Computed values

Formula & Space group & Case & Theory & Calculated bandgap [eV] & measured \\
\hline
moissanite-6H (silicon carbide) & - & started as P63mc & GW (G0W0 from PBE) & 2.91 & band gap 3.0 eV (6H, 298 K) \\
Sn$_5$Ge$_7$ & P3, no. 143 & - & GGA-PBE & 0.00 & - \\
HfZrSiGeTe$_8$ & - & freestanding sheet, -1% uniaxial strain along a shortest lattice vector & HSE06@PBE & 1.30 & - \\
Mg7MnAs4 & P-42m & at 1 GPa & r²SCAN & 0.00 & - \\
Cu$_2$TeBr$_2$ & Pmmm, no. 47 & - & PBEsol+D3 & 0.00 & - \\
PbZnTe$_2$ & I4/mcm, no. 140 & - & HSEsol & 0.30 & - \\
In2GaAl3N6 & Cm & +1.6% uniaxial strain along [010] & PBE0@PBE & 3.19 & - \\
K2BiCPO7 & P21/m & - & DFT-LDA & 3.83 & - \\
Hf2GeTiO8 & P-4m2 & on the lattice of Hf2ZrTiO8 & GGA-PBEsol & 1.02 & - \\
ScMg$_2$Se$_3$F & P-6m2, no. 187 & +3% biaxial strain in the (0001) plane & rSCAN & 1.77 & - \\
Hf$_3$ZrO$_8$ & P1, no. 1 & P1 order with 50% unlike pairs & GGA-PBE & 3.97 & - \\
Mg$_2$ZnO$_3$ & P-3m1, no. 164 & +2% uniaxial strain along [0001] & GGA-PBE & 2.75 & - \\
hafnium titanate & Pmc2$_1$, no. 26 & +1.5% biaxial strain in the (100) plane & r²SCAN+D3(BJ)-ATM & 3.15 & HfTiO4 (orthorhombic, Pbcn): optical gap 3.42 eV (film, annealed, indirect allowed transition, XPS Hf:Ti 0.38:0.62, optical absorption) \\
TaMoSe$_4$ & - & freestanding sheet, +2.4% biaxial strain in its plane & PBE+rVV10L & 0.00 & - \\
Cd2SiO4 & Pbam & - & HSE & 2.48 & - \\
WMoS4 & P-6m2 & -3% biaxial strain in the (0001) plane & B3PW91 & 1.90 & unstrained WMoS4 (alloy, P63/mmc): band gap 1.4 eV (photoluminescence at ambient conditions) \\
Zn3P2 & Ia-3 & - & HSE & 1.12 & Zn3P2 (P42/nmc): band gap 1.5 eV \\
GeSiO$_4$ & P2$_1$, no. 4 & -1.2% biaxial strain in the (100) plane & HSE & 5.75 & - \\
Tl$_2$As$_2$SnS$_6$ & P-3, no. 147 & +2.4% biaxial strain in the (0001) plane & HSE06@PBE & 1.27 & unstrained Tl2As2SnS6 (P-3): band gap 1.68 eV (powder, diffuse reflectance) \\
zirconium ditelluride & P-3m1, no. 164 & +3% biaxial strain in the (0001) plane & PW91 & 0.00 & - \\
silica & Pccn, no. 56 & -0.8% biaxial strain in the (100) plane & GGA-PBEsol & 5.62 & unstrained SiO2 (α-quartz, P3121): band gap 8.9 eV \\
GaB3N2P2 & P-6m2 & on the lattice of AlB3N2P2 & rev-vdW-DF2 & 0.66 & - \\
tetragonal ordered Sr₀.₅Ba₀.₅HfO₃ & P4/mmm, no. 123 & -1.5% uniaxial strain along [110] & GGA-PBE & 3.63 & - \\
La2ZrN2S2 & P-6m2 & - & PBE0@PBE & 2.08 & - \\